cubic BaZrO3 (Pm-3m, No. 221), starting from the Pm-3m structure by MACE-MPA-0 (machine-learned potential) => polycrystalline longitudinal sound velocity 6.654 km s⁻¹, aggregate shear-wave velocity VS 3.789 km s⁻¹, Debye temperature from elastic constants 503.7 K; vs expt.: Debye temperature 544 K (from elastic constants, ultrasonic pulse echo)
orthorhombic Ca2TiRuO6 (Pmm2, No. 25) by revTPSS (remark: doubtful) => magnetic moment 0.1 μ_B/atom